We ran DFT-HSE06 on Sc$_{2}$MoO$_{6}$ [P4$_{2}$/mnm] and found that its theoretical band gap is 3.1 eV.

We ran r2SCAN+rVV10 on MnGa2 [P-1] and found that its theoretical band gap is 0.0 eV.

We ran DD-RSH-CAM on Al$_{9}$Si$_{2}$O$_{16}$(BO$_{3}$) [Cm] and found that its theoretical band gap is 9.3 eV.

When LuPtAu$_{2}$ [Pmmn] is calculated with DFT-r2SCAN, the theoretical band gap is 0.0 eV.

Experiment gives ZnS0.2Se0.8 (P63mc) a band gap of 2.84 eV (nanostructure, UV-vis absorption edge). When Zn5Se4S [I-4] is calculated with G0W0 with spin-orbit coupling, the theoretical band gap is 2.7 eV.

When Mg$_{2}$CdZn$_{2}$Te$_{5}$ [I$\bar{4}$m2] is calculated with HSE06 with spin-orbit coupling, the theoretical band gap is 2.0 eV.

When CuCoMn4S8 [F-43m, #216] is calculated with DFT-HSE06, the theoretical band gap is 0.0 eV.

When Ca$_{2}$MoO$_{4}$ [Pbam] is calculated with DFT-HSE06, the theoretical band gap is 1.9 eV.

When Bi24Sb2O41 [P222] is calculated with DFT-r2SCAN, the theoretical band gap is 2.0 eV.

In the lab, Mg3SbN (Pm-3m) shows a smallest direct gap of 1.3 eV (film, 295 K, optical absorption onset). When Mg3SbN [Pm-3m] is calculated with DD-r2SCANH with spin-orbit coupling, the theoretical band gap is 1.5 eV.

When Tm$_{2}$C$_{2}$Te [C2/c] is calculated with DFT-HSE06 (remark: 4f levels left out), the theoretical band gap is 0.0 eV.

We ran G0W0 with spin-orbit coupling on SrZr(BO3)2 [R-3] and found that its theoretical band gap is 7.7 eV.

Experimentally, BaBrF (P4/nmm) has a band gap of 8.3 eV (excitation spectrum threshold). When matlockite-type BaBrF [P4/nmm] is calculated with G0W0 with spin-orbit coupling, the theoretical band gap is 7.6 eV.

When lithium borocarbide (LiBC) [P6$_{3}$/mmc] is calculated with DFT-HSE06, the theoretical band gap is 1.6 eV.

In experiments on SrGeO3 (cubic perovskite, Pm-3m), the band gap is 2.7 eV. When strontium germanate (SrGeO$_{3}$) [R$\bar{3}$] is calculated with DFT-HSE06, the theoretical band gap is 5.3 eV.

Experimentally, Li3TaO4 (alloy, Fm-3m) has a band gap of 4.65 eV. When lithium orthotantalate (Li$_{3}$TaO$_{4}$) [P2/c] is calculated with DFT-r2SCAN, the theoretical band gap is 5.1 eV.